{"formula": "NaPd3H", "sg": "Pm-3m", "case": "compare: mixture", "xc": "RPBE", "GGA-RPBE atomic volume [Å3/atom]": 14.05, "formation energy computed using the RPBE functional [eV atom⁻¹]": -0.087}
{"formula": "AlCd2Li2", "sg": "R-3m", "case": "compare: elements", "xc": "RPBE", "GGA-RPBE atomic volume [Å3/atom]": 19.13, "formation energy computed using the RPBE functional [eV atom⁻¹]": -0.166}
{"formula": "Cu2K4Te5", "sg": "Imm2", "case": "compare: mixture", "xc": "RPBE", "GGA-RPBE atomic volume [Å3/atom]": 35.58, "formation energy computed using the RPBE functional [eV atom⁻¹]": -0.631}
{"formula": "GaHg8Lu", "sg": "R-3m", "case": "compare: mixture", "xc": "RPBE", "GGA-RPBE atomic volume [Å3/atom]": 26.58, "formation energy computed using the RPBE functional [eV atom⁻¹]": 0.178}
{"formula": "CaGa3", "sg": "Pm-3m", "case": "compare: mixture", "xc": "RPBE", "GGA-RPBE atomic volume [Å3/atom]": 21.48, "formation energy computed using the RPBE functional [eV atom⁻¹]": -0.282}
{"formula": "IrMo6Si", "sg": "Pm-3", "case": "compare: mixture", "xc": "RPBE", "GGA-RPBE atomic volume [Å3/atom]": 15.38, "formation energy computed using the RPBE functional [eV atom⁻¹]": -0.212}
{"formula": "CaMoO6Te", "sg": "P-421m", "case": "compare: mixture", "xc": "RPBE", "GGA-RPBE atomic volume [Å3/atom]": 17.49, "formation energy computed using the RPBE functional [eV atom⁻¹]": -1.868}
{"formula": "V3CAs", "sg": "Cmcm", "case": "compare: mixture", "xc": "RPBE", "GGA-RPBE atomic volume [Å3/atom]": 12.40, "formation energy computed using the RPBE functional [eV atom⁻¹]": -0.482, "experimental value": "volume 12.21 Å³/atom (diffraction)"}
{"formula": "BiSbTe", "sg": "P3m1", "case": "compare: elements", "xc": "RPBE", "GGA-RPBE atomic volume [Å3/atom]": 45.61, "formation energy computed using the RPBE functional [eV atom⁻¹]": -0.132}
{"formula": "Co2CrO6", "sg": "C2/m", "case": "compare: mixture", "xc": "RPBE", "GGA-RPBE atomic volume [Å3/atom]": 9.83, "formation energy computed using the RPBE functional [eV atom⁻¹]": -1.090, "maximum local magnetic moment (RPBE) [μ_B]": 1.49}
{"formula": "AsRh4", "sg": "Cmmm", "case": "compare: mixture", "xc": "RPBE", "GGA-RPBE atomic volume [Å3/atom]": 15.52, "formation energy computed using the RPBE functional [eV atom⁻¹]": -0.080, "maximum local magnetic moment (RPBE) [μ_B]": 0.00}
{"formula": "PtO", "sg": "P42/mmc", "case": "compare: mixture", "xc": "RPBE", "GGA-RPBE atomic volume [Å3/atom]": 13.58, "formation energy computed using the RPBE functional [eV atom⁻¹]": -0.124, "experimental value": "volume 12.34 Å³/atom (diffraction), formation enthalpy -71.2 kJ/mol (298 K)"}
{"formula": "Ga2GeO5", "sg": "C2/m", "case": "compare: mixture", "xc": "RPBE", "GGA-RPBE atomic volume [Å3/atom]": 12.43, "formation energy computed using the RPBE functional [eV atom⁻¹]": -1.566}
{"formula": "delta-NTa", "case": "compare: structure", "xc": "RPBE", "GGA-RPBE atomic volume [Å3/atom]": 10.93, "formation energy computed using the RPBE functional [eV atom⁻¹]": -0.643, "experimental value": "NTa (P6/mmm): volume 11.31 Å³/atom (diffraction); NTa (hexagonal): formation enthalpy -251 kJ/mol (298 K)"}
{"formula": "NaZnNi2O4", "sg": "C2/m", "case": "compare: mixture", "xc": "RPBE", "GGA-RPBE atomic volume [Å3/atom]": 10.23, "formation energy computed using the RPBE functional [eV atom⁻¹]": -0.889, "maximum local magnetic moment (RPBE) [μ_B]": 1.42}
{"formula": "Ga2LiPt", "sg": "Fm-3m", "case": "compare: mixture", "xc": "RPBE", "GGA-RPBE atomic volume [Å3/atom]": 15.12, "formation energy computed using the RPBE functional [eV atom⁻¹]": -0.594, "experimental value": "volume 13.87 Å³/atom (diffraction)"}